Simulation summary

When trigonal Cd5ZnSSe5 [No. 156] ((0001) biaxial strain, ε = -2%) is calculated with hybrid DFT (HSE06), the cell length a is 4.173 Å, the unit-cell edge length c is 21.34 Å, the ρ is 5.440 g cm⁻³, the average distance from each atom to its closest neighbor is 2.576 Å, the shortest S–neighbor distance in the first coordination shell is 2.491 Å and the longest S–X distance (X = first-shell neighbor) is 2.543 Å.
When monoclinic Rb2TeBr2Cl2I2 [No. 12] (under uniaxial strain of -3% in the [010] direction) is calculated with hybrid DFT (HSE06), the cell length a is 11.06 Å, the b-axis length is 10.98 Å, the unit-cell edge length c is 7.880 Å, the ρ is 3.695 g cm⁻³, the average distance from each atom to its closest neighbor is 2.858 Å and the shortest I–neighbor distance in the first coordination shell is 2.924 Å.
We ran r2SCAN+D3(BJ) on trigonal ZrNb2MoS8 [No. 156] and found that its cell length a is 3.346 Å, its unit-cell edge length c is 24.47 Å, its ρ is 4.404 g cm⁻³ and its average distance from each atom to its closest neighbor is 2.478 Å.
When tetragonal BaEuCu2Se2F2 [No. 99] is calculated with DFT-PBEsol, the cell length a is 4.064 Å, the unit-cell edge length c is 8.837 Å, the ρ is 6.967 g cm⁻³ and the average distance from each atom to its closest neighbor is 2.495 Å.
Experiment gives CuPS3 (P42/mnm) a = 5.256, c = 15.066 Å (X-ray diffraction). When CuPS3 [P42/mnm] is calculated with DFT-PBEsol, the cell length a is 5.251 Å, the unit-cell edge length c is 14.80 Å, the ρ is 3.105 g cm⁻³ and the average distance from each atom to its closest neighbor is 2.093 Å.
We ran r2SCAN+rVV10 on trigonal Ta2VSnSe8 [No. 156] (under uniaxial strain of -1% in the [11-20] direction) and found that its cell length a is 3.577 Å, its unit-cell edge length c is 25.14 Å, its ρ is 6.984 g cm⁻³, its average distance from each atom to its closest neighbor is 2.595 Å, its shortest Sn–neighbor distance in the first coordination shell is 2.641 Å and its longest Sn–X distance (X = first-shell neighbor) is 2.653 Å.
When monoclinic La8Sb3As2S3 [No. 12] (under uniaxial strain of -1% in the [001] direction) is calculated with DFT (r2SCAN), the cell length a is 15.21 Å, the b-axis length is 8.878 Å, the unit-cell edge length c is 8.730 Å, the ρ is 5.907 g cm⁻³, the average distance from each atom to its closest neighbor is 3.087 Å and the shortest La–neighbor distance in the first coordination shell is 3.039 Å.
In experiments on YSi2 (I41/amd), a = 4.04, c = 13.42 Å (alpha-ThSi2 type) and the density is 4.39 g/cm³ (tetragonal, theoretical density). We ran DFT (r2SCAN) on tetragonal YSi2 and found that its cell length a is 3.977 Å, its unit-cell edge length c is 14.55 Å, its ρ is 4.186 g cm⁻³ and its average distance from each atom to its closest neighbor is 2.582 Å.
We ran HSE06+D3 on monoclinic Se2S [No. 4] and found that its cell length a is 4.372 Å, its b-axis length is 8.699 Å, its unit-cell edge length c is 4.695 Å, its ρ is 3.534 g cm⁻³, its average distance from each atom to its closest neighbor is 2.200 Å and its angle between the a and c axes of the conventional cell is 89.92 °.
When monoclinic Mg2Hg2Zn3CdS8 [No. 6] is calculated with DFT (r2SCAN), the cell length a is 6.922 Å, the b-axis length is 3.983 Å, the unit-cell edge length c is 13.30 Å, the ρ is 4.666 g cm⁻³, the average distance from each atom to its closest neighbor is 2.401 Å and the angle between the a and c axes of the conventional cell is 100.1 °.
When Co2Ni9As [P4/mmm] (-1.6% biaxial strain in the (001) plane) is calculated with DFT-PBEsol, the cell length a is 3.431 Å, the unit-cell edge length c is 10.68 Å, the ρ is 9.519 g cm⁻³, the average distance from each atom to its closest neighbor is 2.426 Å, the shortest Co–neighbor distance in the first coordination shell is 2.426 Å and the longest Co–X distance (X = first-shell neighbor) is 2.452 Å.
When tetragonal Cd2Hg2ZnSe5 [No. 119] (under uniaxial strain of -1% in the [001] direction) is calculated with hybrid DFT (HSE06), the cell length a is 4.298 Å, the unit-cell edge length c is 30.24 Å, the ρ is 6.459 g cm⁻³, the average distance from each atom to its closest neighbor is 2.613 Å, the shortest Zn–neighbor distance in the first coordination shell is 2.509 Å and the longest Zn–X distance (X = first-shell neighbor) is 2.509 Å.
When tetragonal MnFeSe2 [No. 115] (under uniaxial strain of +1.5% in the [001] direction) is calculated with r2SCAN+D3(BJ), the cell length a is 3.546 Å, the unit-cell edge length c is 5.942 Å, the ρ is 5.973 g cm⁻³, the average distance from each atom to its closest neighbor is 2.399 Å, the shortest Mn–neighbor distance in the first coordination shell is 2.399 Å and the longest Mn–X distance (X = first-shell neighbor) is 2.507 Å.
We ran HSE06+D3 on orthorhombic C2H6Cl5SeTa [No. 36] ((001) biaxial strain, ε = -1%) and found that its cell length a is 8.087 Å, its b-axis length is 11.98 Å, its unit-cell edge length c is 11.06 Å, its ρ is 2.897 g cm⁻³, its average distance from each atom to its closest neighbor is 1.632 Å and its shortest Cl–neighbor distance in the first coordination shell is 2.287 Å.
When WTiSi2C4 [P3m1] (P3m1 order with 40% unlike pairs) is calculated with DFT (r2SCAN), the cell length a is 3.143 Å, the unit-cell edge length c is 10.92 Å, the ρ is 5.970 g cm⁻³ and the average distance from each atom to its closest neighbor is 1.931 Å.
When Hf3Mo2C2N3 [R3m] (at 2.5 GPa) is calculated with DFT (r2SCAN), the cell length a is 3.221 Å, the unit-cell edge length c is 37.92 Å, the ρ is 11.60 g cm⁻³, the average distance from each atom to its closest neighbor is 2.191 Å, the shortest N–neighbor distance in the first coordination shell is 2.183 Å and the longest N–X distance (X = first-shell neighbor) is 2.469 Å.
We ran DFT-PBEsol on orthorhombic Hf2FeIr3 [No. 65] (under uniaxial strain of +0.75% in the [001] direction) and found that its cell length a is 4.007 Å, its b-axis length is 12.26 Å, its unit-cell edge length c is 3.754 Å, its ρ is 17.81 g cm⁻³, its average distance from each atom to its closest neighbor is 2.700 Å and its shortest Ir–neighbor distance in the first coordination shell is 2.664 Å.
When TaNbCN [R-3m] is calculated with DFT (r2SCAN), the cell length a is 3.148 Å, the unit-cell edge length c is 30.90 Å, the ρ is 11.26 g cm⁻³ and the average distance from each atom to its closest neighbor is 2.194 Å.
When tetragonal ordered W0.75Mo0.25O3 [No. 107] is calculated with DFT (r2SCAN), the cell length a is 7.511 Å, the unit-cell edge length c is 7.964 Å, the ρ is 6.206 g cm⁻³ and the longest Mo–X distance (X = first-shell neighbor) is 1.895 Å.
When LaAuOS [Cmme] is calculated with DFT-PBEsol, the cell length a is 5.793 Å, the b-axis length is 5.794 Å, the unit-cell edge length c is 8.950 Å, the ρ is 8.489 g cm⁻³ and the average distance from each atom to its closest neighbor is 2.364 Å.
When tetragonal HfTiNbSn [No. 99] ((001) biaxial strain, ε = +1.6%) is calculated with DFT (r2SCAN), the cell length a is 3.571 Å, the unit-cell edge length c is 6.226 Å, the ρ is 9.162 g cm⁻³, the average distance from each atom to its closest neighbor is 2.932 Å, the shortest Sn–neighbor distance in the first coordination shell is 2.967 Å and the longest Sn–X distance (X = first-shell neighbor) is 3.571 Å.
We ran DFT (r2SCAN) on monoclinic InB3NP3 [No. 6] (at a pressure of 9 GPa) and found that its cell length a is 5.477 Å, its b-axis length is 2.624 Å, its unit-cell edge length c is 7.275 Å, its ρ is 4.271 g cm⁻³, its average distance from each atom to its closest neighbor is 1.852 Å and its shortest N–neighbor distance in the first coordination shell is 1.479 Å.
When hexagonal Zr5Sb4 [No. 193] is calculated with DFT (r2SCAN), the cell length a is 8.816 Å, the unit-cell edge length c is 5.958 Å, the ρ is 7.811 g cm⁻³ and the average distance from each atom to its closest neighbor is 2.913 Å.
We ran DFT-PBEsol on monoclinic Co3Pt3Cu [No. 8] and found that its cell length a is 8.680 Å, its b-axis length is 2.662 Å, its unit-cell edge length c is 7.770 Å, its ρ is 15.32 g cm⁻³, its average distance from each atom to its closest neighbor is 2.547 Å and its angle between the a and c axes of the conventional cell is 94.68 °.